Simulation summary

PBE+D3(BJ) run on wurtzite gallium arsenide, (0001) in-plane biaxial strain of -1.2% finished: cell volume per atom = 23 Å3/atom [lab value: unstrained GaAs (F-43m): volume = 22.59 Å³/atom (diffraction)]
SevenNet-0 (machine-learned potential) run on B1 lead sulfide, 8 GPa finished: cell volume per atom = 24 Å3/atom [lab value: PbS (Fm-3m) at ambient pressure: volume = 25.86 Å³/atom (120 K, diffraction)]
r²SCAN run on siderite (FeCO3) in R-3c finished: cell volume per atom = 10 Å3/atom [lab value: volume = 9.76 Å³/atom (diffraction)]
PBE+D3(BJ) run on Hf₅S₆Se₄ in Cm, (001) in-plane biaxial strain of -2% finished: cell volume per atom = 22 Å3/atom
BLYP run on Sr₂ZrSnO₆ in P4mm finished: cell volume per atom = 15 Å3/atom
GGA-PBEsol run on AuCu₅Sn₆ in P3̄m1, (101̄0) in-plane biaxial strain of +3% finished: cell volume per atom = 20 Å3/atom
PBE+D3(BJ) run on In₂SeS in R3m, (0001) in-plane biaxial strain of +0.75% finished: cell volume per atom = 28 Å3/atom
LDA run on Ag₇Cd in Cmmm, (010) in-plane biaxial strain of +2% finished: cell volume per atom = 17 Å3/atom
GGA-PBEsol run on Cu₄CdZnSn₂S₈ in P4̄2m, (001) in-plane biaxial strain of -1% finished: cell volume per atom = 20 Å3/atom
SevenNet-0 (machine-learned potential) run on Au₃Bi₂ in P3̄m1 finished: cell volume per atom = 25 Å3/atom
GGA-PBEsol run on Al₂TeS in Fmmm, 1 GPa finished: cell volume per atom = 23 Å3/atom
PET-OMat-S (machine-learned potential) run on CuMnV₂Se₇ in C2 finished: cell volume per atom = 24 Å3/atom